Calculations on ScBiSbInO6 in R3, no. 146 (6 GPa) with r2SCAN yield a unit cell dimension a of 5.762 Å, a c lattice constant of 14.03 Å, a ρ of 7.240 g/cm3, an average distance from each atom to its closest neighbor of 2.068 Å, a minimum first-shell distance around In of 2.100 Å and a first-shell In bond distance (max.) of 2.204 Å.

With RPA@r²SCAN, we obtain for CsRbV2N4 in F-43m, no. 216 (remark: doubtful: the cell and its end members may not have kept one structure) an enthalpy of mixing ΔH_mix from the Fd-3m end members RbVN2 and CsVN2 of -2.918 meV per atom.

Calculations on ZnPt5P in P4/mmm, no. 123 with PBEsol yield a density of electronic states g(E) within roughly 0.2 eV on either side of the Fermi level of 0.425 states/eV per atom.

Calculations on Ta7In in Fm-3m with MS2 (remark: doubtful: it includes the strain energy of another functional's geometry) yield an enthalpy of formation of 0.19 eV atom⁻¹.

Calculations on wurtzite BP in P63mc (+1% uniaxial strain along [11-20]) with r2SCAN yield a strain energy per atom of 1.444 meV per atom and a uniaxial stress σ (positive in tension) of 4.107 GPa.

Calculations on SrNbNO2 in I4cm, no. 108 (uniaxially strained by -1% along [110]) with r2SCAN yield a lowest Γ-point phonon frequency excluding acoustic modes (imaginary reported as negative) of 71.44 1/cm.

With vdW-DF-cx, we obtain for Sc2Si3 in Fdd2, no. 43 a calculated band-gap energy of 0.00 eV.

Calculations on Fe2Pd in Fd-3m, no. 227 with HSE06 (remark: doubtful) yield a G_Hill of 73.95 GPa, a polycrystalline Young's modulus (Hill) of 190.6 GPa, an elastic constant C11 of 214.2 GPa, an elastic constant C12 of 118.5 GPa, an elastic constant C44 of 99.05 GPa and a VRH Poisson's ratio of 0.289.

With LDA, we obtain for TaNb3W2Mo2 in I4mm, no. 107 a density of electronic states g(E) within roughly 0.4 eV on either side of the Fermi level of 0.696 states/eV per atom.

Calculations on Ga3BP4 in R3m, no. 160 (uniaxially strained by -1% along [0001]) with DD-r²SCANH yield a calculated band-gap energy of 1.54 eV.

With PBEsol, we obtain for TiTaNb2 in Fm-3m, no. 225 (remark: without LO-TO splitting) a highest-frequency Γ mode without LO–TO splitting of 210 1/cm.

With r2SCAN, we obtain for LaCoH6 in R-3m, no. 166 (-0.5% isotropic strain within the (0001) plane) a static ε_r of 24.6.

Calculations on MgCd2SSe2 in P3m1 with r2SCAN yield a harmonic average of the effective mass of holes over crystal directions of 0.585 m_e.

With PBEsol, we obtain for TaNb2IrNi2 in I4/mmm, no. 139 a compression modulus of 232 GPa.

With HSE06, we obtain for CdPdAu6 in I4/mmm, no. 139 (remark: without LO-TO splitting) a highest-frequency Γ mode without LO–TO splitting of 152 1/cm.

In the lab, CdF2 (Fm-3m) shows a highest zone-centre phonon of 315 cm⁻¹ (300 K, Raman scattering). Calculations on cadmium fluoride in P3m1, no. 156 with HSE06+D3(BJ) (remark: without LO-TO splitting) yield a highest-frequency Γ mode without LO–TO splitting of 331 1/cm.

Calculations on chalcopyrite silver gallium sulfide (+3% isotropic strain within the (110) plane) with PBEsol yield a strain energy per atom of 13.22 meV per atom and a mean in-plane stress σ_∥ (positive = tensile) of 3.319 GPa.

With PET-MAD-S 1.6 (machine-learned potential), we obtain for magnesium hexafluorostannate in Fm-3m, no. 225 an average volume per atom of 15.3 Å³/atom.

With r2SCAN, we obtain for nickel disulfide in Pnnm, no. 58 (in the unit cell of NiSe2) a density of electronic states g(E) within roughly 0.2 eV on either side of the Fermi level of 0.895 states/eV per atom.

With PBEsol, we obtain for BaPtInSn2 in Imm2 a v_L (polycrystal) of 3.445 km/s, a polycrystalline transverse sound velocity of 1.759 km/s and a Debye characteristic temperature from elastic data of 197.2 K.

Calculations on Mg2CdZnSe4 in P-4m2, no. 115 with PBEsol yield a static ε_r of 8.8.

Experimentally, CdGeP2 (I-42d) has a formation enthalpy of -97.2 kJ/mol. Calculations on chalcopyrite cadmium germanium phosphide with RPA@r²SCAN yield an enthalpy of formation of -0.14 eV atom⁻¹.

Calculations on NaLi2TlI4 in Cmmm with r2SCAN (remark: doubtful: the cell and its end members may not have kept one structure) yield an enthalpy of mixing ΔH_mix from the Cmmm end members Na3TlI4 and Li3TlI4 of 25.74 meV per atom.

Calculations on MgCo5 in P-62m, no. 189 with HSE06 (remark: doubtful: the run may have ended in a false, metastable or unconverged electronic or spin state; without LO-TO splitting) yield a highest-frequency Γ mode without LO–TO splitting of 317 1/cm.